Computed values

According to PBE+D3(BJ), a 2D slab of SnHfS2Se2 (space group P2/m) (2 layers) has a workfunction of 5.92 eV.

According to PBEsol, a (001)-oriented surface of face-centered cubic gold (4.1 Å film) has a workfunction of 5.39 eV. Experimentally, it has a work function of 5.47 eV (fcc, single crystal, (001) face).

At the PBE level, a (100)-oriented surface of NiPtGeSi (space group Pmn2_1) (5.3 Å film) shows a workfunction of 4.43 eV.

According to PBE, the (001) surface of HfTa2C3 (space group Immm) (4.8 Å film) has a workfunction of 4.28 eV.

At the r2SCAN+rVV10 level, a (0001)-oriented surface of hcp elemental ruthenium (space group P6_3/mmc) (12.9 Å film) shows a workfunction of 5.15 eV. Measurements on the (0001) surface of Ru (P63/mmc) find a work function of 5.4 eV (hcp, single crystal, (0001) face).

According to PBEsol, a (111)-oriented surface of fluorite-type cobalt disilicide (18.4 Å film) has a workfunction of 5.16 eV. Experimentally, CoSi2 (Fm-3m) has a work function of 4.55 eV (polycrystal).

At the vdW-DF-cx level, a (001)-oriented surface of Al4Ni3 (space group C2/m) (13.6 Å film) shows a workfunction of 4.16 eV.

At the r2SCAN level, a (010)-oriented surface of Zr2HfN3 (space group Immm) (4.5 Å film) shows a workfunction of 2.55 eV.

At the PBEsol level, a (10-10)-oriented surface of hexagonal close-packed yttrium (12.5 Å film) shows a workfunction of 3.36 eV. In the lab, Y (P63/mmc) shows a work function of 3.1 eV (photoelectric measurement).

According to rev-vdW-DF2, a 2D slab of TiZr2HfSe8 (space group P2/m) (2 layers) has a workfunction of 5.55 eV.

At the PBEsol level, the (110) surface of LuAu2In (space group Fm-3m) (9.8 Å film) shows a workfunction of 3.95 eV.

At the HSE06 level, a (010)-oriented surface of NbTaP4 (space group Cm) (9.7 Å film) shows a workfunction of 4.57 eV.

At the HSE06 level, a (100)-oriented surface of marcasite-type osmium diantimonide (14.9 Å film) (remark: doubtful) shows a workfunction of 4.74 eV.

According to PBEsol, a (11-20)-oriented surface of VHfN2 (space group P-6m2) (7.4 Å film) has a workfunction of 3.91 eV.

At the PBEsol level, a (001)-cut slab of RuTiGe (about 12 Å thick (on the ordered crystal's own axes), with W for the outermost Ti) shows a workfunction of 4.25 eV.

According to PBE, a (010)-oriented surface of NbTaVC3 (space group Imm2) (8.8 Å film) has a workfunction of 3.78 eV.

According to LDA, a sheet of TiOBr (space group Pmmn) (2 layers) has a workfunction of 5.14 eV.

According to rVV10, a (100)-oriented surface of NiCo2VSi2 (space group Pmn2_1) (3.6 Å film) has a workfunction of 4.76 eV.

At the LAK level, a (110)-oriented surface of half-Heusler yttrium platinum antimonide (11.5 Å film) shows a workfunction of 3.62 eV.

At the PBEsol level, the (11-20) surface of LuLa (space group P-6m2) (7.1 Å film) shows a workfunction of 2.91 eV.

At the PBEsol level, a (100)-oriented surface of MoW (space group Cmmm) (6.3 Å film) shows a workfunction of 4.13 eV.

At the r2SCAN level, the (101) surface of CuAl2-type CrSb2 (space group I4/mcm) (4.2 Å film) shows a workfunction of 4.02 eV.

At the PBE level, the (100) surface of ScInGaN3 (space group P21/m) (16.7 Å film) shows a workfunction of 5.08 eV.

At the PBE level, a 2D slab of 1T-platinum(IV) selenide (space group P-3m1) (5 layers) (remark: doubtful) shows a workfunction of 4.59 eV.